{"compound": "EuZrN₂", "space_group": "Fd3̄m", "method": "r2SCAN", "formation energy [eV per atom]": -1.7}
{"compound": "ZrOS", "space_group": "P3m1", "method": "r²SCAN+rVV10", "calculated E_gap [eV]": 1.9}
{"compound": "LiBe₂(BO₃)F₂", "space_group": "P321", "method": "r2SCAN", "formation energy [eV per atom]": -2.9}
{"compound": "BaNpN₂", "space_group": "P6₃/mmc", "method": "r2SCAN", "formation energy [eV per atom]": -1.3}
{"compound": "rhombohedral ZnIn₂S₄", "space_group": "R3m", "method": "r2SCAN", "formation energy [eV per atom]": -0.8}
{"compound": "Bi₂O₃", "space_group": "Pnma", "method": "r2SCAN", "theoretical density [g/cm3]": 10.10, "E_hull (compound itself excluded from the hull) [meV atom⁻¹]": 110, "cohesive energy per atom [eV per atom]": 3.79, "lab value": "Bi2O3 (P21/c): cohesive energy = 3.61 eV per atom (heats of formation); Bi2O3 (bismite, P21/c): density = 9.37 g/cm³"}
{"compound": "RbVWCl₆", "space_group": "P3m1", "method": "r²SCAN+U", "mean atomic volume [Å³/atom]": 29}
{"compound": "Li2CaSn", "space_group": "Fm-3m", "method": "PBE", "formation energy [eV per atom]": -0.5}
{"compound": "LiTl₉Mn₃F₂₄", "space_group": "P4/mmm", "method": "r²SCAN+U", "remark": "the magnetic order is undecided", "magnetic moment [Bohr magnetons per atom]": 0.1}
{"compound": "WFe₂B₂", "space_group": "Pmc2₁", "method": "PBE", "mean atomic volume [Å³/atom]": 10}
{"compound": "LaAgAu", "space_group": "P6̄2m", "method": "r2SCAN", "theoretical density [g/cm3]": 10.17, "cohesive energy per atom [eV per atom]": 4.04, "electronic density of states at the Fermi level N(EF) [per eV per atom]": 0.671}
{"compound": "Rb₂CrCl₄", "space_group": "I4/mmm", "method": "r²SCAN+U", "theoretical density [g/cm3]": 2.97, "E_hull (compound itself excluded from the hull) [meV atom⁻¹]": 13, "electronic density of states at the Fermi level N(EF) [per eV per atom]": 0.10, "lab value": "Rb2CrCl4 (phase not stated): density = 2.91 g/cm³"}
{"compound": "Mn₂Cl₅", "space_group": "Cc", "method": "r²SCAN+U+rVV10", "maximum magnetic moment on an individual atom [μB]": 4.33, "volume magnetization μ0M [T]": 0.00, "ferromagnetic stabilization energy relative to the lowest competing magnetic order [meV per magnetic atom]": -3}
{"compound": "RbNdBeO₃", "space_group": "P6₃/mmc", "system": "compare: mixture", "method": "PBEsol against the same mixture", "ΔE vs. competing-phase mixture (PBEsol) [meV atom⁻¹]": 88}
{"compound": "Na₃Fe₂O₅", "space_group": "P2₁", "method": "r²SCAN+U", "magnetic moment [Bohr magnetons per atom]": 0.0}
{"compound": "Ba₂LaTaO₆", "space_group": "R3̄", "method": "r2SCAN", "theoretical density [g/cm3]": 7.08, "E_hull (compound itself excluded from the hull) [meV atom⁻¹]": -31, "cohesive energy per atom [eV per atom]": 6.68}
{"compound": "NbMnP", "space_group": "P6̄2m", "method": "r2SCAN", "maximum magnetic moment on an individual atom [μB]": 2.73, "volume magnetization μ0M [T]": 0.23, "magnitude of the spin polarization at the Fermi level [%]": 18, "ferromagnetic stabilization energy relative to the lowest competing magnetic order [meV per magnetic atom]": -216.8, "lab value": "NbMnP (Pnma): ordered moment = 1.2 μB (for Mn)"}
{"compound": "Bi2TeO6", "space_group": "P21/c", "method": "PBEsol", "mean atomic volume [Å³/atom]": 13}
{"compound": "Ra₃BaSi₂O₄", "space_group": "P2₁/m", "system": "spin-restricted", "method": "r2SCAN", "mean atomic volume [Å³/atom]": 24}
{"compound": "RbIF₈", "space_group": "Amm2", "method": "r2SCAN", "formation energy [eV per atom]": -1.8}
{"compound": "Ta₂Re", "space_group": "I4/mmm", "method": "PBE", "formation energy [eV per atom]": -0.3}
{"compound": "SmZn₂Ge₂", "space_group": "I4/mmm", "method": "PBE", "formation energy [eV per atom]": -0.4}
{"compound": "NbI₃", "space_group": "Pmmn", "method": "r²SCAN+rVV10", "theoretical density [g/cm3]": 5.46, "E_hull (compound itself excluded from the hull) [meV atom⁻¹]": 22, "cohesive energy per atom [eV per atom]": 3.39, "electronic density of states at the Fermi level N(EF) [per eV per atom]": 0.00}
{"compound": "CrVO₄", "space_group": "Cc", "system": "start: HSE06", "method": "spin-polarised G0W0@HSE06", "onset of empty d states above EC in HSE06-based G0W0 [eV]": 0.00}
{"compound": "TaRhSn", "space_group": "F-43m", "method": "HSE06", "mean atomic volume [Å³/atom]": 19}
{"compound": "InAlN₂", "space_group": "Pmc2₁", "method": "HSE06", "calculated minimum direct band gap [eV]": 2.54, "lab value": "Al0.5In0.5N (alloy, wurtzite, P63mc): optical gap = 2.56 eV (film, sputtered on sapphire, degenerate n-type 10^20-10^21 cm-3, Burstein-Moss shifted)"}
{"compound": "AlSeCl", "space_group": "Pnnm", "system": "gap: G0W0, wavelength: 589, thickness: 500", "method": "r²SCAN+rVV10 with independent particles and G0W0's gap, at long wavelengths", "zero-frequency IPA refractive index n(0)": 1.92, "Δn(ω→0) in the IPA": 0.078}
{"compound": "PaPtSn", "space_group": "F4̄3m", "method": "r2SCAN", "formation energy [eV per atom]": -0.9}
{"compound": "Sc2Pb", "space_group": "P4/nmm", "method": "r2SCAN", "theoretical density [g/cm3]": 6.73, "cohesive energy per atom [eV per atom]": 4.14, "electronic density of states at the Fermi level N(EF) [per eV per atom]": 0.509}
{"compound": "Fe₂C", "space_group": "P4₂/mnm", "method": "PBE", "maximum magnetic moment on an individual atom [μB]": 1.53, "volume magnetization μ0M [T]": 1.26, "magnitude of the spin polarization at the Fermi level [%]": 58, "ferromagnetic stabilization energy relative to the lowest competing magnetic order [meV per magnetic atom]": 60, "lab value": "Fe2C (ε): saturation moment per atom = 1.15 μB"}
{"compound": "Co₂Nb₄O₁₃", "space_group": "C2/m", "method": "PBEsol, at 300 K with vibrations", "vibrationally corrected PBEsol equilibrium volume at room temperature [Å³/atom]": 12.50}
{"compound": "Th2Rh5B4", "space_group": "Fmmm", "method": "r2SCAN", "theoretical density [g/cm3]": 10.95, "cohesive energy per atom [eV per atom]": 6.52, "electronic density of states at the Fermi level N(EF) [per eV per atom]": 0.427}